Computed values

Ti4MnAu3 intermetallic [P4/mmm], Zr_Ti (13-fold site), 6.25% Zr doping by r²SCAN → lattice constant a 2.994 Å, lattice parameter c 14.44 Å, average distance from the dopant site to its 13 nearest neighbors 2.853 Å, change in cell volume per atom 1.401 %
CdHgZnS3 [Pmm2] by HSE06 → calculated maximum bandgap in the neighbourhood of the Fermi energy 1.673 eV, calculated energy gap between occupied and unoccupied states 1.673 eV
Ta2NbW4 [Cm], Hf substituting for Ta (8-fold site), 1 in 8 by vdW-DF-cx → density of states within about 0.4 eV of the Fermi energy 0.702 states/eV per atom
La2Ni4GeSb3 [P-4m2], Si_Sb (4-fold site), 1/12 substitution by r²SCAN → substitution energy E_sub -0.3 eV
indium gallium phosphide (InGa3P4) [Amm2], Ge_P (next to 4 Ga), 1/16 substitution by PBEsol → substitution energy E_sub 1.3 eV
niobium vanadium oxide (NbVO5) [P21/m] by HSE06 → lattice constant a 4.078 Å, b 3.690 Å, lattice parameter c 12.20 Å, lattice angle β of the conventional cell 90.54 °
tantalum vanadium nitride (Ta2VN3) [R32] by r²SCAN → formation enthalpy -1.3 eV per atom
Pd2AgSn2 [P-3m1], (10-10) surface, 3.9 Å film by LDA → density of states within about 0.2 eV of the Fermi energy 0.505 states/eV per atom
Ba2ZnIn3Ga4 [P-4m2] by r2SCAN+SOC → density of states within about 0.4 eV of the Fermi energy 0.308 states/eV per atom
Mo2SeS3, two-dimensional (2D) nanosheet by GW (G0W0@PBE) → calculated electronic band gap 2.5 eV
platinum telluride (Pt2Te) [P63/mmc], (0001) facet, slab thickness = 17.4 Å by r2SCAN+SOC → workfunction 4.9 eV
MnFeGa12 intermetallic [Amm2], Zn_Ga (next to 1 Fe and 10 Ga), 1/24 substitution by PBEsol (remark: doubtful: the cells may differ in a second way, such as a distortion that only some of them made, so their differences needn't come from the stated change) → substitution energy E_sub -0.3 eV
Pd2Te2SeS [P3m1], two-dimensional (2D) nanosheet, 3L by HISS → density of states within about 0.2 eV of the Fermi energy 0.282 states/eV per atom
TiS2 [I41/amd], Sr substituting for Ti, 1 in 8 by AM05 (remark: doubtful) → total spin moment ms of the cell 0.002 Bohr magnetons
TaTi2NbAl4 intermetallic [I4/mmm] by PBEsol → formation enthalpy -0.3 eV per atom
strontium tin sulfide (Sr2SnS3) [C2/c] by LDA → V/N 25 Å³/atom
In3GaPSb3 [Cm] by r²SCAN → lattice constant a 14.64 Å, b 4.445 Å, lattice parameter c 7.725 Å, mass density 5.437 g/cm³, ⟨dNN⟩ 2.615 Å, lattice angle β of the conventional cell 100.0 °
(1 0 0)-oriented LaIrGeN surface [P4/nmm], slab thickness = 12.1 Å by PBEsol → surface energy per unit area 1.4 J m-2
WIr2Al8 intermetallic [Immm], (0 0 1) facet, slab thickness = 5.5 Å by TM → density of states within about 0.2 eV of the Fermi energy 0.606 states/eV per atom
gallium aluminum antimonide (GaAl2Sb3) [Cc] by HSE06 → calculated maximum bandgap in the neighbourhood of the Fermi energy 1.554 eV, calculated energy gap between occupied and unoccupied states 1.554 eV
zincblende magnesium telluride by HISS → calculated maximum bandgap in the neighbourhood of the Fermi energy 3.680 eV, calculated energy gap between occupied and unoccupied states 3.680 eV [experiment: band gap 3.5 eV (quoted in the Experimental column of Table 1)]
Pd2CuIn4 [R-3m], (10-11) surface, 7.3 Å film by r²SCAN → workfunction 4.1 eV
calcium copper fluoride (CaCuF5) [C2/c], Sc_Ca, 1/4 substitution by MACE-MPA-0+D3(BJ) (machine-learned potential) (remark: not the ground state) → substitution energy E_sub -2.9 eV
Cs2RbAsF6 [Fm-3m], (110) surface, 10.0 Å film by r2SCAN-L → calculated electronic band gap 3.8 eV